DFT results

- SnSr2O4 (space group Cmce, No. 64): PBE0 calculated widest gap near the Fermi level 5.403 eV, calculated gap between filled and empty levels 5.403 eV; vs lab value: optical gap 4.6 eV (roughly, at an unstated temperature, by optical absorption)
- 2H-CuScO2, Ir at the Sc position, on 1 of 8 sublattice sites: DD-RSH-CAM calculated widest gap near the Fermi level 4.430 eV, calculated gap between filled and empty levels 4.430 eV; vs lab value: undoped CuScO2 (phase not stated): optical gap 3.3 eV
- RbIO2F2 (space group Pca21), neutral F vacancy (3-fold site), 24-atom cell: HISS calculated widest gap near the Fermi level 2.321 eV, calculated gap between filled and empty levels 2.321 eV, net spin moment of the cell 1 μB, largest spin moment on one atom 0.143 μB
- Ga2Os (space group Fddd, No. 70): HSE06 calculated widest gap near the Fermi level 1.285 eV, calculated gap between filled and empty levels 1.285 eV
- alpha-RbN3: M06 calculated widest gap near the Fermi level 6.108 eV, calculated gap between filled and empty levels 6.108 eV
- Hg3Cd3S5Se (space group P1, No. 1): MVS calculated widest gap near the Fermi level 1.298 eV, calculated gap between filled and empty levels 1.298 eV
- KAt (space group Fm-3m, No. 225), neutral K vacancy, 32 atoms per supercell: mBEEF calculated widest gap near the Fermi level 3.817 eV, calculated gap between filled and empty levels 0.000 eV
- Cd4S3Se (space group P3m1, No. 156), neutral Cd vacancy (site 2 of 4), 32 atoms per supercell: r2SCAN+D4 calculated widest gap near the Fermi level 1.463 eV, calculated gap between filled and empty levels 0.000 eV
- Mg3Sn2ZnO6 (space group Pm), neutral O vacancy (next to 1 Mg and 3 Sn), 24-atom cell: PBE0-1/3 calculated widest gap near the Fermi level 1.926 eV, calculated gap between filled and empty levels 1.926 eV
- ZnLa2O4 (space group P-1, No. 2): RS-DDH calculated widest gap near the Fermi level 5.409 eV, calculated gap between filled and empty levels 5.409 eV
- Al5In2P3As4 (space group R3m, No. 160), Si at the P position (next to 4 Al), on 1 of 9 sublattice sites: HSE12 calculated widest gap near the Fermi level 1.584 eV, calculated gap between filled and empty levels 0.303 eV, largest spin moment on one atom 0.226 μB
- Sc2Ge2Se5 (space group Cm, No. 8): mBEEF calculated widest gap near the Fermi level 1.158 eV, calculated gap between filled and empty levels 1.158 eV
- Mg3ZnO4 (space group C2/c), neutral O vacancy (next to 4 Mg and 2 Zn), 32-atom cell: HSE06 calculated widest gap near the Fermi level 3.357 eV, calculated gap between filled and empty levels 3.357 eV
- wolframite-type NbScO4, Se at the O position (next to 1 Nb and 2 Sc), on 1 of 16 sublattice sites: B3PW91 calculated widest gap near the Fermi level 3.745 eV, calculated gap between filled and empty levels 3.745 eV; vs lab value: undoped NbScO4 (monoclinic wolframite-type, P2/c): band gap 4.8 eV (powder, UV-vis diffuse reflectance)
- Ag2TlAlS4 (space group I-4): HSE06 (remark: doubtful) calculated widest gap near the Fermi level 1.574 eV
- HgZn4S5 (space group I-4), neutral H interstitial, 30-atom cell: DD-PBE0 calculated widest gap near the Fermi level 1.679 eV, calculated gap between filled and empty levels 0.521 eV, net spin moment of the cell 1 μB, largest spin moment on one atom 0.093 μB
- WBa2O5 (space group Pnma, No. 62), Se at the O position (site 3 of 4), on 1 of 20 sublattice sites: B1WC calculated widest gap near the Fermi level 2.944 eV, calculated gap between filled and empty levels 2.944 eV; vs lab value: undoped WBa2O5 (Pnma): band gap 3.9 eV (powder, UV-vis diffuse reflectance)
- BiSc2SbTe6 (space group P1, No. 1), Cd at the Sc position (site 2 of 2), on 1 of 6 sublattice sites: rVV10 calculated widest gap near the Fermi level 0.582 eV, calculated gap between filled and empty levels 0.000 eV
- Rh2BaF12 (space group P-1, No. 2), neutral F vacancy (site 1 of 6), 30 atoms per supercell: PBE0-1/3 (remark: doubtful) calculated widest gap near the Fermi level 3.106 eV
- AlGa2P3 (space group Pm, No. 6), neutral Ga vacancy (site 4 of 4), 24 atoms per supercell: DD-PBE0 (remark: doubtful: the moment doesn't fit the electron count, so bands are partly filled on this k-mesh) calculated widest gap near the Fermi level 1.343 eV, calculated gap between filled and empty levels 0.000 eV, net spin moment of the cell 0.501 μB, largest spin moment on one atom 0.108 μB
- GeSiO4 (space group Pmmm, No. 47): r2SCAN+rVV10 calculated widest gap near the Fermi level 3.921 eV, calculated gap between filled and empty levels 3.921 eV
- Ba2ScAgO4 (space group P4/mmm), Ti substituting for Sc, 1 in 4: HSE06 calculated widest gap near the Fermi level 3.296 eV, calculated gap between filled and empty levels 0.000 eV
- wakefieldite (VYO4), Ta at the vanadium position, with 25% tantalum: HSE06 calculated widest gap near the Fermi level 4.823 eV, calculated gap between filled and empty levels 4.823 eV; vs lab value: undoped VYO4 (I41/amd): band gap 3.7 eV (phosphor host, Eu activated)
- CdP2 (space group Pna21, No. 33), Au at the Cd position, with 12.5% gold: v2-sregTM calculated widest gap near the Fermi level 1.324 eV, calculated gap between filled and empty levels 0.000 eV; vs lab value: undoped CdP2 (P43212): band gap 2.02 eV (single crystal, 293 K)
- MoW3Se7Te (space group Pm, No. 6), neutral Te antisite on the Se site (site 4 of 7), 24 atoms per supercell: HSE06+D3(BJ) calculated widest gap near the Fermi level 1.304 eV, calculated gap between filled and empty levels 1.304 eV
- MgBaSiS4 (space group P21/m, No. 11), Cs at the Ba position, on 1 of 4 sublattice sites: r²SCAN calculated widest gap near the Fermi level 3.041 eV, calculated gap between filled and empty levels 0.000 eV
- Zn3Cd4S7 (space group Imm2, No. 44): HSE06 calculated widest gap near the Fermi level 2.409 eV, calculated gap between filled and empty levels 2.409 eV
- Mn2GeBr6 (space group C2/m, No. 12), Cr at the Mn position, on 1 of 8 sublattice sites: revM06 calculated widest gap near the Fermi level 5.114 eV, calculated gap between filled and empty levels 5.114 eV, net spin moment of the cell 39 μB, largest spin moment on one atom 4.610 μB
- CoLiPO4 (space group C2/c, No. 15), neutral P antisite on the Co site, 42 atoms per supercell: r2SCAN+rVV10 calculated widest gap near the Fermi level 1.185 eV, calculated gap between filled and empty levels 0.000 eV; vs lab value: undoped CoLiPO4 (Pnma): optical gap 4.6 eV (powder, main absorption edge in diffuse reflectance)
- HfSSe (space group P3m1, No. 156): HSE06@PBE calculated widest gap near the Fermi level 1.090 eV, calculated gap between filled and empty levels 1.090 eV
- AlInN2 (space group Pmn21, No. 31), neutral In vacancy (site 2 of 2), 32 atoms per supercell: HSE06 calculated widest gap near the Fermi level 0.686 eV, calculated gap between filled and empty levels 0.686 eV, net spin moment of the cell 3 μB, largest spin moment on one atom 0.657 μB; vs lab value: Al0.5In0.5N (alloy, wurtzite, P63mc): optical gap 2.56 eV (film, sputtered on sapphire, degenerate n-type 10^20-10^21 cm-3, Burstein-Moss shifted)
- RuSeTe (space group P213), neutral Ru-on-Te antisite, 24-atom cell: DD-RSH-CAM calculated widest gap near the Fermi level 1.170 eV, calculated gap between filled and empty levels 1.170 eV, net spin moment of the cell 2 μB, largest spin moment on one atom 1.712 μB